Task: estimate the r2SCAN+SOC result for ordered PbGe0.25Sn0.75 [Amm2].
Answer: volume 37 Å³/atom

Q: What does AM05 give for MgHgO2 [R-3m]?
A: The volume is 14 Å³/atom.

Q: What does GGA-PBEsol give for PtAl4Si [R-3m]?
A: The phonon-limited resistivity at 300 K is 14 μΩ cm.

Task: estimate the HSE result for Rb2SeCl6 [Fm-3m].
Answer: calculated band gap 3.2 eV

Task: estimate the mBJ result for RbInS2 [I-4m2].
Answer: calculated smallest direct gap 2.956 eV

Q: What does r2SCAN+rVV10 give for Ti4HfRu [P4/mmm]?
A: The energy of formation is -0.2 eV/atom.

Q: What does r2SCAN+D3(BJ) give for Bi2In2S5O [P1] (remark: doubtful: it includes the strain energy of another functional's geometry)?
A: The energy of formation is -0.7 eV/atom.

Q: What does vdW-DF3-opt2 give for Zn4OTe3 [P-43m] (+3% biaxial strain in the (001) plane) (remark: doubtful)?
A: The density of states within about 0.2 eV of the Fermi level is 0.227 states/eV per atom.

Task: estimate the GGA-PBEsol result for palmierite-type Ba3Nb2O8 (-0.8% (0001) biaxial strain) (remark: without LO-TO splitting).
Answer: top optical phonon 848 cm-1

Q: What does AM05 give for ordered Mg0.2Cd0.8Te [I-4m2] (-3% (001) biaxial strain)?
A: The volume is 34 Å³/atom.

Q: What does MS-B86bl give for TiAl (titanium aluminide) [P2_1/m]?
A: The volume is 16 Å³/atom.

Q: What does SevenNet-0 (machine-learned potential) give for chalcopyrite magnesium silicon phosphide ([110] axis strained uniaxially by -2%)?
A: The energy relative to the unstrained cell is 1.824 meV/atom and the uniaxial stress, positive in tension is -1.348 GPa.

Experiment gives Ag3AuSe2 (I4132) a volume of 20.62 Å³/atom (diffraction).
Q: What does MACE-MPA-0 (machine-learned potential) give for Ag3AuSe2 [R-3m]?
A: The volume is 30 Å³/atom.

Q: What does r²SCAN give for GaAsS4 [I-4] (under 3 GPa pressure)?
A: The static permittivity is 9.

Task: estimate the GGA-PBEsol result for Lu2Zn2Al4SiGe [Amm2] (constrained to the La2Zn2Al4SiGe lattice).
Answer: density of states within about 0.2 eV of the Fermi level 0.529 states/eV per atom

Q: What does r²SCAN give for Cd2Hg3S3Se2 [Imm2] (+2.4% biaxial strain in (001), no Poisson relaxation) (remark: doubtful: two programs disagree under PBEsol)?
A: The energy relative to the unstrained cell is 10.81 meV/atom.

Task: estimate the PBEsol+DMFT result for HfNiZn2 [F-43m].
Answer: largest lasting moment of a d shell in the paramagnet 0.064 μB, largest instantaneous moment of a d shell 0.999 μB and mass enhancement of the quasiparticles 1.128

Task: estimate the HSE result for InScO2 [R-3m] (remark: without LO-TO splitting).
Answer: top optical phonon 608 cm-1

Q: What does HSE give for rock-salt ScSe [Fm-3m] (+1.5% biaxial strain in the (110) plane, other dimensions held)?
A: The lowest optical phonon at the zone centre (negative if imaginary) is 223.8 cm⁻¹.

Task: estimate the GGA-PBEsol result for MgMnCu4Si2S8 [Pm] (remark: doubtful).
Answer: mean electron mass 3.09 m_e

Task: estimate the PET-OMat-S (machine-learned potential) result for HfPt2Ag [P4/mmm].
Answer: energy of formation -0.8 eV/atom

Task: estimate the DFT-LDA result for Cs3TaS4 [I-43m] (constrained to the Tl3TaS4 lattice) (remark: without LO-TO splitting).
Answer: top optical phonon 431 cm-1

Task: estimate the HSE result for NiAs-type RhBi [P63/mmc].
Answer: density of states within about 0.2 eV of the Fermi level 0.417 states/eV per atom and mean Fermi velocity 9.052 10⁵ m/s

Q: What does rev-vdW-DF2 give for Cd3In3P3SeS2 [Cm]?
A: The volume is 27 Å³/atom.